According to r2SCANh, MnCoAs (F-43m) has a calculated band gap of 0.00 eV. According to r2SCAN, cubic Fe7Co8Sb (Pm-3m) has a calculated band gap of 0.00 eV. According to r2SCAN, monoclinic LuScCr4Si4 (P21/m) has an energy of formation of -0.41 eV per atom. According to r2SCAN+U, tetragonal Ni2O(PO4) (I41/amd) has an energy of formation of -1.75 eV per atom. According to PBEsol+DMFT at 600 K with a fixed double counting, paramagnetic, tetragonal Co2Be (I4/mmm) has a paramagnet's gap by DMFT of 0.0 eV, a mass enhancement by DMFT of 2.01, an electronic heat capacity coefficient γ by DMFT, per formula unit of 19.9 mJ/(mol K²), a largest instantaneous local moment along one axis by DMFT of 1.64 μB and a paramagnet's largest lasting local moment along one axis by DMFT of 0.82 μB. According to r2SCAN, RbRa4B3N6 (Im-3m) has a shear modulus of 27 GPa and a Young's modulus of 72 GPa. At the r2SCAN level, trigonal AuGe2O3(BO3) (P31m) shows a volume of 12.1 Å³ per atom. At the r2SCAN+U level, CuNi9O10 (P-1) shows a net moment of 0.05 μB per atom. According to PBE0, β-cristobalite SiO2 (I-42d) has a calculated band gap of 8.36 eV. In experiments on SiO2 (phase not stated), the band gap is 9.0 eV (indirect). At the HSE06 level, hexagonal CaMg4Te5 (P63/mmc) shows a calculated least direct gap of 2.78 eV and a calculated band gap with spin-orbit coupling of 1.74 eV. At the r2SCAN+rVV10 level, tetragonal AgBi2GaO5 (P4/nmm) shows a density of 8.55 g/cm³, an energy above competing phases of 204 meV/atom and a cohesive energy of 4.03 eV/atom. According to r2SCAN, thiospinel CuTi2S4 has a net moment of 0.11 μB per atom. According to r2SCAN, triclinic Be6P3N (P1) has an energy of formation of -0.46 eV per atom. At the r2SCAN level, orthorhombic NiSnSb2 (Immm) shows a net moment of 0.00 μB per atom. At the r2SCAN+rVV10 level, orthorhombic Rb2(NH2)Cl (Pmmn) shows a calculated least direct gap of 3.46 eV. According to r2SCAN+rVV10, ScSbF6 (Pnma) has a net moment of 0.00 μB per atom. According to a photovoltaic cell's simulation (drift-diffusion, with G0W0's gap and AMSET on r2SCAN's bands), monoclinic OsSbSe (P21/c) (light: sun, lifetime: 1, gap: G0W0, bands: semilocal) has a cell efficiency in sunlight of 12.6 %, an open-circuit voltage in sunlight of 0.65 V, a short-circuit current per watt in sunlight of 258 mA/W and a fill factor in sunlight of 75 %. According to r2SCAN+rVV10, a (011)-oriented monoclinic Cs2SrCdI6 surface (P21/c) (remark: perhaps lowered by a distortion) has a surface energy of 0.26 J/m². According to r2SCAN, monoclinic Sc3AlCrN5 (Cm) has a density of 4.44 g/cm³ and an energy above competing phases of 34 meV/atom. At the r2SCAN level, rhombohedral cadmium phosphide (Cd3P2) (R-3) shows a volume of 23.9 Å³ per atom. In experiments on Cd3P2 (Pn-3m), the volume is 22.25 Å³/atom (diffraction). At the r2SCAN level, monoclinic AcFe2Ge2 (C2/m) shows a volume of 19.7 Å³ per atom. According to r2SCAN, rhombohedral Mg6Ga2O9 (R-3m) (nonmagnetic calculation) has a volume of 10.1 Å³ per atom. According to r2SCAN+rVV10, tetragonal RbLi5Ca3B21F6 (P4/mmm) has an energy of formation of -1.30 eV per atom. At the vdW-DF3-opt2 level, monoclinic Ge2Sb2Te2Se3 (C2/m) shows a volume of 27.4 Å³ per atom. At the r2SCAN level, La2MnN4 (Pnma) shows a net moment of 0.14 μB per atom. According to r2SCAN+U, monoclinic cuprous ferrite (CuFeO2) (Pc) has a shear modulus of 15 GPa and a Young's modulus of 38 GPa. According to r2SCAN, tetragonal Zn3In2N4 (I4/mmm) has an energy of formation of 0.24 eV per atom. At the r2SCAN+rVV10 level, hexagonal LaHf3As4 (P63/mmc) (remark: the magnetic order is undecided) shows a largest atomic moment of 0.15 μB, a magnetisation of 0.03 T, a size of the spin polarisation at Fermi level of 13 % and a lead of parallel spins over the best other order of 2 meV per magnetic atom. At the r2SCAN+DMFT at 600 K with a fixed double counting level, hexagonal Co3Rh4Pt (P-6m2) (double counting: fixed, bands: r2scan, kelvin: 600) shows a magnetic ions' share of the states at the poorer edge of the gap by DMFT, taken as 0 if there is no gap or a wide band sets it of 0.00 %. At the HSEsol level, trigonal AgZn2InSe4 (P3m1) shows a net moment of 0.00 μB per atom. According to r2SCAN+rVV10, Mn3RuGaSb5 (P63mc) has a density of 6.99 g/cm³, an energy above competing phases of 139 meV/atom, a cohesive energy of 3.53 eV/atom and a states at Fermi level of 0.44 per eV per atom. According to r2SCAN+rVV10, Ag2ScCl7 (P-1) has an energy of formation of -1.29 eV per atom.